According to PBEsol, VAu2 (space group Cmcm) has a magnetic moment of 0.00 μ_B/atom.
At the r2SCAN level, Cd5BeS3Te3 (space group Cm) (-3.6% (001) biaxial strain) shows an atomic volume of 26.8 Å^3/atom.
At the LDA (VWN) level, SrPdAs (space group P-6m2) (remark: doubtful: the average over energy may be far from the value at the Fermi level itself, and can even change the other way) shows a DOS within ~0.2 eV of E_F of 0.514 states/eV per atom.
According to vdW-DF2, TiPt7 (space group I4/mmm) (+0.5% (001) biaxial strain) has a calculated VBM–CBM gap of 0.00 eV.
At the PBEsol level, CrAg3Te4 (space group P-43m) (at the lattice parameters of CrAg3Se4) shows a magnetic moment of 0.13 μ_B/atom.
At the AM05 level, L11 PtCu (space group R-3m) (-1.5% [11-20] uniaxial strain) shows a DOS within ~0.2 eV of E_F of 0.433 states/eV per atom and an avg. Fermi velocity v_F of 7.324 10⁵ m/s.
According to PBEsol, Mg4Co2NiZn (space group R-3m) has a magnetic moment of 0.04 μ_B/atom.
According to r2SCAN, CsAcS2 (space group P63/mmc) has an atomic volume of 35.2 Å^3/atom.
At the HSE06+D3 level, F (space group R-3m) (at 6 GPa) (remark: doubtful: two programs disagree under rVV10) shows an atomic volume of 11.3 Å^3/atom.
According to PET-MAD-S 1.6 (machine-learned potential), Ir2Rh3Ag (space group P3m1) (+0.75% [0001] uniaxial strain) has a strain energy E_s of 0.781 meV/atom and a uniaxial stress (tension positive) of 2.370 GPa.
According to HSE06+D3, SbCl5 (space group P63/mmc) has a length of lattice vector a of 7.550 Å, a lattice parameter c of 8.034 Å, a D_calc of 2.503 g/cm³ and a mean NN distance of 2.312 Å. In experiments on SbCl5 (P63/mmc), a = 7.414, c = 7.94 Å (diffraction).
According to SCAN, Zr5TaSi4 (space group P4/m) (remark: doubtful: it includes the strain energy of another functional's geometry) has a formation energy per atom of -0.88 eV/atom.
At the LDA level, C10H6N4O4 (space group Fmmm) (remark: doubtful: it includes the strain energy of another functional's geometry) shows a formation energy per atom of -0.47 eV/atom.
At the r2SCAN level, Cs2MnCl4 (space group I4/mmm) (remark: not the ground state) shows a bulk modulus B of 21 GPa.
According to MACE-MPA-0 (machine-learned potential), Pt5Ni3 (space group Cmmm) has a bulk modulus B of 230 GPa.
According to r2SCAN+rVV10, LaMnSbO6 (space group P312) (+2% (0001) biaxial strain) has an atomic volume of 13.3 Å^3/atom.